| compound | symmetry | system | expt. | functional | remark | highest phonon wavenumber at q = 0 (without LO–TO splitting) [cm^-1] |
|---|---|---|---|---|---|---|
| AgNaSn<sub>2</sub>Br<sub>6</sub> | R3 | on the lattice of AgNaSn2Cl6 | - | SevenNet-0 (machine-learned potential) | without LO-TO splitting | 175 |
| PdCoO<sub>2</sub> delafossite | - | +1% uniaxial strain along [0001] | unstrained PdCoO2 (delafossite, R-3m): highest zone-centre phonon 730 cm⁻¹ (single crystal) | PET-OMat-S (machine-learned potential) | without LO-TO splitting | 667 |
| AuFeO<sub>2</sub> | R-3m | - | - | PBEsol | doubtful: it relaxed to a cell whose proportions differ from the given one's by over 8%; without LO-TO splitting | 607 |
| Y6InAgZn4 | I4/mmm | - | - | MACE-MPA-0 (machine-learned potential) | without LO-TO splitting | 144 |
| NbTiRuC | P-6m2 | - | - | PBEsol | without LO-TO splitting | 645 |
| Cu2As | Fm-3m | - | - | HSE12 | without LO-TO splitting | 199 |
| LaLuO<sub>3</sub> (lanthanum lutetium oxide) | P-6m2 | - | - | PET-OMat-S+D3(BJ) (machine-learned potential) | without LO-TO splitting | 619 |
| BaGeTe2 | R-3m, #166 | - | - | PBEsol | without LO-TO splitting | 138 |
| Co<sub>3</sub>MoN<sub>4</sub> | Pmn2<sub>1</sub> | - | - | PBEsol | without LO-TO splitting | 694 |
| Ba2TlTaO6 | Fm-3m | - | - | r2SCAN | without LO-TO splitting | 807 |
| LuScZnIn | I4/mmm | +1.5% biaxial strain in the (110) plane | - | r2SCAN | without LO-TO splitting | 207 |
| PbCdSeTe | R3m | - | - | PBEsol | without LO-TO splitting | 131 |
| ZrAuCu | P-6m2 | - | - | PBEsol | without LO-TO splitting | 209 |
| BaCdAsH | P4/nmm | - | - | PBEsol | without LO-TO splitting | 785 |
| AuS2I | C2221 | - | - | PET-OMat-S+D3(BJ) (machine-learned potential) | without LO-TO splitting | 610 |
| AlB<sub>4</sub>N<sub>5</sub> | I-4m2 | - | - | SG4 | without LO-TO splitting | 1193 |
| Cu<sub>2</sub>HgGeSSe<sub>3</sub> | Cm | - | - | r2SCAN | without LO-TO splitting | 336 |
| calcite-type GaBO3 | R-3c | +1.6% uniaxial strain along [0001] | - | PBEsol | without LO-TO splitting | 1231 |
| Ti<sub>6</sub>Zn<sub>2</sub>C | P4/mmm | - | - | PBEsol | without LO-TO splitting | 740 |
| BaLa<sub>2</sub>Mn | R3m | - | - | MACE-MPA-0 (machine-learned potential) | without LO-TO splitting | 107 |
| SrNi<sub>2</sub>Si<sub>2</sub>N | I4/mmm | - | - | MACE-MPA-0 (machine-learned potential) | without LO-TO splitting | 697 |
| CrB-type molybdenum monoboride | - | -1.6% biaxial strain in the (001) plane | - | HSE06 | without LO-TO splitting | 677 |
| MnNb | Pm-3m | - | - | LDA | without LO-TO splitting | 235 |
| Zn5S2Se3 | Imm2 | -2.4% uniaxial strain along [010] | - | PBEsol | without LO-TO splitting | 332 |
| Mo<sub>3</sub>WN<sub>4</sub> | P-6m2 | +0.8% uniaxial strain along [11-20] | - | PBEsol | without LO-TO splitting | 591 |
| MgGa<sub>2</sub>GeN<sub>4</sub> | I-42m | -1.5% uniaxial strain along [001] | - | PBEsol | without LO-TO splitting | 711 |
| Cd<sub>2</sub>HgSe<sub>3</sub> | Cc | +1.5% biaxial strain in the (001) plane | - | MACE-MPA-0 (machine-learned potential) | without LO-TO splitting | 160 |
| Pt<sub>7</sub>Ni<sub>2</sub> | P-31m | - | - | r2SCAN | without LO-TO splitting | 202 |
| Ba2CuO2F | R-3m | +1% biaxial strain in the (0001) plane | - | r2SCAN | without LO-TO splitting | 639 |
| Ti<sub>2</sub>Pt<sub>2</sub>InSb | I-42d | - | - | r2SCAN | without LO-TO splitting | 263 |
| Cs<sub>2</sub>TeO<sub>4</sub> (caesium tellurate) | I4/mmm | on the lattice of Rb2TeO4 | - | r2SCAN+D3(BJ) | without LO-TO splitting | 800 |
| GeSi<sub>5</sub>C<sub>5</sub>Sn | P3m1 | - | - | r2SCAN | without LO-TO splitting | 879 |